DFT results

- fcc Ca in Fm-3m, +2% isotropic strain within the (111) plane: r²SCAN resistivity from phonons at 300 K (in the basal plane) 5.674 μΩ cm, resistivity from phonons at 300 K (along c) 5.178 μΩ cm, electrons' mean free path at 300 K 26.11 nm [expt.: unstrained Ca (Fm-3m): resistivity = 3.36 μΩ cm (polycrystal, 293 K, handbook value), resistivity = 3.45 μΩ cm (298 K)]
- face-centered cubic Ir, (001)-plane biaxial strain: +3%, cell clamped out of plane: GGA-PBEsol resistivity from phonons at 300 K (in the basal plane) 6.127 μΩ cm, resistivity from phonons at 300 K (along c) 6.373 μΩ cm, electron-phonon coupling constant λ 0.498, electrons' mean free path at 300 K 6.610 nm [expt.: unstrained Ir (Fm-3m): resistivity = 5.29 μΩ cm (291 K), electron–phonon coupling constant = 0.34 (by McMillan's formula, inverted McMillan formula from Tc and the Debye temperature); unstrained Ir (fcc, Fm-3m): resistivity = 4.9 μΩ cm]
- CuAl2 intermetallic in P-3m1, in the unit cell of NiAl2: r²SCAN resistivity from phonons at 300 K (in the basal plane) 3.396 μΩ cm, resistivity from phonons at 300 K (along c) 6.459 μΩ cm, electron-phonon coupling constant λ 0.228, electrons' mean free path at 300 K 26.86 nm [expt.: unstrained CuAl2 (body-centered tetragonal, I4/mcm): resistivity = 8 μΩ cm; unstrained CuAl2 (θ, body-centred tetragonal, I4/mcm): resistivity = 7 μΩ cm (293 K)]
- barium aluminum silicide (BaAlSi) in P-6m2, in the unit cell of BaAlGe: r²SCAN resistivity from phonons at 300 K (in the basal plane) 60.05 μΩ cm, resistivity from phonons at 300 K (along c) 228.8 μΩ cm, electron-phonon coupling constant λ 0.777, electrons' mean free path at 300 K 2.974 nm
- niobium carbide (Nb2C) in P-3m1: GGA-PBEsol resistivity from phonons at 300 K (in the basal plane) 35.37 μΩ cm, resistivity from phonons at 300 K (along c) 33.55 μΩ cm, electron-phonon coupling constant λ 0.397, electrons' mean free path at 300 K 7.179 nm [expt.: Nb2C (hcp, P63/mmc): resistivity = 65 μΩ cm (298 K)]
- omega-Hf: r²SCAN resistivity from phonons at 300 K (in the basal plane) 34.94 μΩ cm, resistivity from phonons at 300 K (along c) 37.26 μΩ cm, electron-phonon coupling constant λ 0.374, electrons' mean free path at 300 K 5.119 nm [expt.: Hf (P63/mmc): electron–phonon coupling constant = 0.34 (by McMillan's formula, from Tc and Debye temperature, mu* = 0.13); Hf (hexagonal, P63/mmc): resistivity = 32 μΩ cm (single crystal, in the basal plane, 273 K), resistivity = 32.7 μΩ cm (single crystal, along c, 273 K)]
- 1T-PdTe2, at 2 GPa: GGA-PBEsol resistivity from phonons at 300 K (in the basal plane) 14.60 μΩ cm, resistivity from phonons at 300 K (along c) 17.50 μΩ cm, electron-phonon coupling constant λ 0.483, electrons' mean free path at 300 K 8.825 nm [expt.: PdTe2 (CdI2-type, P-3m1) at ambient pressure: resistivity = 70 μΩ cm (single crystal, in the basal plane, 300 K, electrical transport); PdTe2 (P-3m1) at ambient pressure: resistivity = 23 μΩ cm (single crystal, 295 K, electrical transport), electron–phonon coupling constant = 0.59 (polycrystal, by McMillan's formula, McMillan formula with mu* = 0.13)]
- epsilon-ZrH2 in I4/mmm: r²SCAN resistivity from phonons at 300 K (in the basal plane) 14.65 μΩ cm, resistivity from phonons at 300 K (along c) 14.47 μΩ cm, electron-phonon coupling constant λ 0.212, electrons' mean free path at 300 K 14.61 nm
- TaGa3 in I4/mmm: GGA-PBEsol resistivity from phonons at 300 K (in the basal plane) 26.83 μΩ cm, resistivity from phonons at 300 K (along c) 29.29 μΩ cm, electron-phonon coupling constant λ 0.168, electrons' mean free path at 300 K 17.31 nm
- Ti2CN in P-6m2: GGA-PBEsol resistivity from phonons at 300 K (in the basal plane) 41.77 μΩ cm, resistivity from phonons at 300 K (along c) 8.469 μΩ cm, electron-phonon coupling constant λ 0.465, electrons' mean free path at 300 K 7.916 nm
- TaMoCN in P3m1: r²SCAN resistivity from phonons at 300 K (in the basal plane) 32.57 μΩ cm, resistivity from phonons at 300 K (along c) 36.32 μΩ cm, electron-phonon coupling constant λ 0.365, electrons' mean free path at 300 K 7.782 nm
- WC-type MoP: GGA-PBEsol resistivity from phonons at 300 K (in the basal plane) 11.49 μΩ cm, resistivity from phonons at 300 K (along c) 8.298 μΩ cm, electron-phonon coupling constant λ 0.266, electrons' mean free path at 300 K 11.23 nm
- WC-type MoC: r²SCAN resistivity from phonons at 300 K (in the basal plane) 7.839 μΩ cm, resistivity from phonons at 300 K (along c) 10.13 μΩ cm, electron-phonon coupling constant λ 0.182, electrons' mean free path at 300 K 22.61 nm [expt.: MoC (hexagonal): resistivity = 50 μΩ cm; MoC (phase not stated): electron–phonon coupling constant = 0.67]
- MoIr3 in P-6m2: r²SCAN resistivity from phonons at 300 K (in the basal plane) 12.88 μΩ cm, resistivity from phonons at 300 K (along c) 21.72 μΩ cm, electron-phonon coupling constant λ 0.501, electrons' mean free path at 300 K 5.144 nm
- alpha-Ta, -1.5% isotropic strain within the (001) plane: r²SCAN resistivity from phonons at 300 K (in the basal plane) 13.62 μΩ cm, resistivity from phonons at 300 K (along c) 14.49 μΩ cm, electron-phonon coupling constant λ 1.011, electrons' mean free path at 300 K 3.442 nm [expt.: unstrained Ta (Im-3m): resistivity = 13.5 μΩ cm (298 K), electron–phonon coupling constant = 0.69 (empirical, from tunnelling or Tc measurements); unstrained Ta (bcc, Im-3m): resistivity = 12.4 μΩ cm (293 K)]
- Nb2TaC3 in P-3m1, on the lattice of Hf2TaC3: GGA-PBEsol resistivity from phonons at 300 K (in the basal plane) 31.24 μΩ cm, resistivity from phonons at 300 K (along c) 31.74 μΩ cm, electron-phonon coupling constant λ 1.037, electrons' mean free path at 300 K 2.727 nm
- ordered Zr0.5Ti0.5N in P4/mmm, (1+1) SL: r²SCAN resistivity from phonons at 300 K (in the basal plane) 28.18 μΩ cm, resistivity from phonons at 300 K (along c) 22.48 μΩ cm, electron-phonon coupling constant λ 1.091, electrons' mean free path at 300 K 2.685 nm
- hexagonal close-packed Lu: r²SCAN resistivity from phonons at 300 K (in the basal plane) 73.53 μΩ cm, resistivity from phonons at 300 K (along c) 32.03 μΩ cm, electron-phonon coupling constant λ 0.658, electrons' mean free path at 300 K 2.284 nm [expt.: resistivity = 76.6 μΩ cm (in the basal plane, 295 K, handbook value), resistivity = 34.7 μΩ cm (single crystal, along c, 298 K), electron–phonon coupling constant = 0.31]
- Pd in Fm-3m, uniaxial strain ∥ [001]: +2.4%, transverse dimensions constant: r²SCAN resistivity from phonons at 300 K (in the basal plane) 10.90 μΩ cm, resistivity from phonons at 300 K (along c) 10.69 μΩ cm, electron-phonon coupling constant λ 0.429, electrons' mean free path at 300 K 7.101 nm [expt.: unstrained Pd (fcc, Fm-3m): resistivity = 10.8 μΩ cm (273 K)]
- RuNi intermetallic in R-3m: GGA-PBEsol resistivity from phonons at 300 K (in the basal plane) 10.20 μΩ cm, resistivity from phonons at 300 K (along c) 11.19 μΩ cm, electron-phonon coupling constant λ 0.482, electrons' mean free path at 300 K 5.031 nm
- δ′-NbN, +2.4% isotropic strain within the (0001) plane: r²SCAN resistivity from phonons at 300 K (in the basal plane) 20.84 μΩ cm, resistivity from phonons at 300 K (along c) 16.30 μΩ cm, electron-phonon coupling constant λ 0.219, electrons' mean free path at 300 K 12.90 nm [expt.: unstrained NbN (cubic, Fm-3m): resistivity = 58 μΩ cm; unstrained NbN (phase not stated): resistivity = 58 μΩ cm, electron–phonon coupling constant = 0.95 (femtosecond pump-probe reflectivity)]
- B2 ZnY, -1% isotropic strain within the (001) plane: r²SCAN resistivity from phonons at 300 K (in the basal plane) 44.55 μΩ cm, resistivity from phonons at 300 K (along c) 37.46 μΩ cm, electron-phonon coupling constant λ 0.582, electrons' mean free path at 300 K 2.978 nm [expt.: unstrained ZnY (β' (ordered beta-brass type), Pm-3m): resistivity = 30 μΩ cm (single crystal, 298 K, approximate value)]
- VB2 in P6/mmm, on the lattice of TaB2: GGA-PBEsol resistivity from phonons at 300 K (in the basal plane) 27.00 μΩ cm, resistivity from phonons at 300 K (along c) 20.75 μΩ cm, electron-phonon coupling constant λ 0.602, electrons' mean free path at 300 K 3.295 nm [expt.: unstrained VB2 (AlB2 type, P6/mmm): resistivity = 23 μΩ cm; unstrained VB2 (P6/mmm): resistivity = 13 μΩ cm]
- HfTiN2 in P4/mmm, 1 + 1 superlattice: GGA-PBEsol (remark: doubtful) resistivity from phonons at 300 K (in the basal plane) 20.13 μΩ cm, resistivity from phonons at 300 K (along c) 17.11 μΩ cm, electron-phonon coupling constant λ 0.872
- scandium selenide (ScSe) in P6_3/mmc: r²SCAN resistivity from phonons at 300 K (in the basal plane) 46.32 μΩ cm, resistivity from phonons at 300 K (along c) 24.00 μΩ cm, electron-phonon coupling constant λ 0.351, electrons' mean free path at 300 K 5.037 nm
- TiAl intermetallic in I4_1/amd: GGA-PBEsol resistivity from phonons at 300 K (in the basal plane) 31.47 μΩ cm, resistivity from phonons at 300 K (along c) 22.54 μΩ cm, electron-phonon coupling constant λ 0.190, electrons' mean free path at 300 K 8.496 nm [expt.: TiAl (P4/mmm): resistivity = 31 μΩ cm (295 K); TiAl (phase not stated): resistivity = 48.5 μΩ cm (fused sample)]
- MgPd3 in I4/mmm: GGA-PBEsol resistivity from phonons at 300 K (in the basal plane) 12.07 μΩ cm, resistivity from phonons at 300 K (along c) 14.30 μΩ cm, electron-phonon coupling constant λ 0.161, electrons' mean free path at 300 K 17.25 nm
- Al2Ti4CN in P-3m1: GGA-PBEsol resistivity from phonons at 300 K (in the basal plane) 25.08 μΩ cm, resistivity from phonons at 300 K (along c) 49.52 μΩ cm, electron-phonon coupling constant λ 0.413, electrons' mean free path at 300 K 7.615 nm [expt.: Ti2AlC0.5N0.5 (alloy, P63/mmc): resistivity = 43 μΩ cm (300 K), resistivity = 36 μΩ cm (300 K)]
- body-centered cubic Li, (001)-plane biaxial strain: +1.6%, cell clamped out of plane: r²SCAN resistivity from phonons at 300 K (in the basal plane) 9.569 μΩ cm, resistivity from phonons at 300 K (along c) 9.881 μΩ cm, electron-phonon coupling constant λ 0.416, electrons' mean free path at 300 K 13.07 nm [expt.: unstrained Li (Im-3m): resistivity = 8.47 μΩ cm (273 K), resistivity = 9.35 μΩ cm (298 K, conductivity); unstrained Li (phase not stated): electron–phonon coupling constant = 0.41 (empirical, from tunnelling, Tc and specific heat)]
- δ-TiH2 in Fm-3m, -3% biaxial strain in the (001) plane: r²SCAN resistivity from phonons at 300 K (in the basal plane) 19.70 μΩ cm, resistivity from phonons at 300 K (along c) 24.40 μΩ cm, electron-phonon coupling constant λ 0.225, electrons' mean free path at 300 K 8.819 nm [expt.: unstrained TiH2 (Fm-3m): resistivity = 71 μΩ cm (polycrystal, 298 K, AC impedance at 10 Hz)]
- NbW2 intermetallic in P-3m1: GGA-PBEsol resistivity from phonons at 300 K (in the basal plane) 3.590 μΩ cm, resistivity from phonons at 300 K (along c) 3.733 μΩ cm, electron-phonon coupling constant λ 0.204, electrons' mean free path at 300 K 23.22 nm
- fcc Cu, -2.4% isotropic strain within the (001) plane: r²SCAN resistivity from phonons at 300 K (in the basal plane) 1.655 μΩ cm, resistivity from phonons at 300 K (along c) 1.643 μΩ cm, electron-phonon coupling constant λ 0.123, electrons' mean free path at 300 K 40.85 nm [expt.: unstrained Cu (Fm-3m): resistivity = 1.67 μΩ cm (pure copper), resistivity = 1.673 μΩ cm (293 K), electron–phonon coupling constant = 0.13 (average over Fermi surface)]